Simulation summary

stannite Cu2ZnGeSe4 [I-42m] | HSE06 | calculated E_g (direct) 0.88 eV | crystal density 5.45 g/cm3 | decomposition energy ΔE_d (compound minus competing phases) 7 meV per atom [measured: density 5.54 g/cm³ (tetragonal stannite, calculated from X-ray cell); Cu2ZnGeSe4 (I-4): band gap 1.38 eV (powder, diffuse reflectance)]